Formula & Symmetry & System & Method & Remark & Atomic volume [A^3/atom] & experiment \\
\hline
Br$_{4}$Cs$_{2}$Ge & I4/mmm, tetragonal & - & HSE06 & - & 39.9 & - \\
As$_{2}$Ga$_{6}$InP$_{5}$ & R3m, rhombohedral & - & r²SCAN & - & 21.7 & - \\
AuInSb$_{4}$Sn$_{4}$ & P2, monoclinic & at 6 GPa & r²SCAN & - & 25.0 & - \\
Al$_{3}$B$_{5}$PSb$_{7}$ & Pmm2, orthorhombic & under uniaxial strain of -0.8% in the [100] direction & PBEsol & - & 20.8 & - \\
H$_{3}$Sc & R$\bar{3}$c, rhombohedral & at 10 GPa & WC & - & 8.0 & - \\
ordered Ta$_{0.5}$Nb$_{0.5}$Au$_{4}$Ag & P4/mmm, tetragonal & - & r²SCAN & - & 17.5 & - \\
In3AsSb2 & P-3m1 & P3m1 order with 33% unlike pairs & PBEsol & doubtful: a label or description may not fit the structure that was computed & 25.8 & - \\
FeIn$_{3}$Zr$_{2}$ & P6$_{3}$/mmc, hexagonal & - & SOGGA11 & not the ground state & 21.4 & - \\
ordered Mg$_{0.5}$Zn$_{0.5}$S$_{0.75}$Te$_{0.25}$ & Pmmm, orthorhombic & - & rev-vdW-DF2 & - & 19.0 & - \\
K2CdGeSe3S & P2 & - & r²SCAN & - & 27.1 & - \\
ordered Sc$_{0.5}$In$_{0.25}$Ga$_{0.25}$N & Imm2, orthorhombic & - & PBEsol & - & 13.8 & - \\
Ga3Al5As8 & Cm & +0.75% uniaxial strain along [001] & r²SCAN & - & 22.9 & - \\
BN & Fmm2 & - & rVV10 & - & 9.2 & BN (F-43m): volume 5.91 Å³/atom (diffraction) \\
Ga$_{4}$La$_{3}$Zn$_{2}$ & C2/m, monoclinic & - & PBEsol & - & 22.5 & - \\
Bi$_{2}$O$_{9}$Si$_{3}$ & P6$_{3}$/m, hexagonal & - & r²SCAN & - & 13.8 & - \\
Ge$_{2}$MoNb$_{2}$Si$_{4}$ & C2, monoclinic & at 6 GPa & N12 & - & 14.1 & - \\